Calculated properties

tetragonal Rb3PdO2 in P41212, tetragonal, gap: HSE06, wavelength: 589, thickness: 500 by r2SCAN with independent particles and HSE06's gap → polarization anisotropy of the absorption onset 0.00 eV, abs. coeff. (589 nm) 0.00 per μm, theoretical maximum solar cell efficiency for a film 500 nm thick 7.4 %, ε_∞ (IPA) 3.60
monoclinic Ag2HfVO5 in C2/c, monoclinic by r2SCAN+U → magnetic moment 0.00 μ_B/atom
FeCoAl2 in P4/mmm by GGA-PBEsol → compression modulus 193 GPa
hexagonal HfTaMoSe6 in P63/m, hexagonal by r2SCAN+rVV10 → maximum on-site magnetic moment 1.23 μB, volume magnetization μ_0M 0.00 T, magnetic energy difference ΔE = E_other − E_FM (lowest-energy other order) -57 meV per magnetic atom
hexagonal Mg4Mn3Ga3 in P63/mmc, hexagonal by r²SCAN → magnetic moment 0.00 μ_B/atom
rhombohedral NaFeO3 in R-3, rhombohedral by HSE → computed lowest direct bandgap 2.82 eV
Zr3O in P6222, (10-12) surface by r²SCAN → specific surface energy 1.85 J/m²
Hf2Ag3B3 in Cmcm by r²SCAN → formation enthalpy -0.60 eV per atom
tetragonal TaPt2B in P4/nmm, tetragonal by r²SCAN → magnetic moment 0.00 μ_B/atom
tetragonal Fe16Ti7O32 in P-4, tetragonal by r2SCAN+U → shear modulus G 55 GPa, Young modulus 147 GPa
MgNi15Ge4 in P4/mmm by r²SCAN → formation enthalpy -0.20 eV per atom
Cr2Zn in P-3m1, u: 5.2, double counting: fixed, kelvin: 600 by PBEsol+DMFT at 600 K with U = 5.2 eV and a fixed double counting → spectral weight on magnetic ions normalised to the total at the poorer edge of the DMFT energy gap, assigned 0 if there is no gap or a broad band sets it 0.00 %
cubic Ti7WCo16Si8 in Fm-3m, cubic by r²SCAN → formation enthalpy -0.62 eV per atom
cubic Ba2ThGeO6 in Fm-3m, cubic by HSE → computed E_g 5.97 eV
SnNb2F12 in P-3, no spin by r2SCAN+rVV10 → V/N 14.6 A^3/atom
perovskite YTiO3 in Pnma, orthorhombic by r2SCAN+U → magnetic moment 0.20 μ_B/atom [experiment: saturation moment per atom = 0.16 μB (orthorhombic GdFeO3-type perovskite, single crystal, magnetometry)]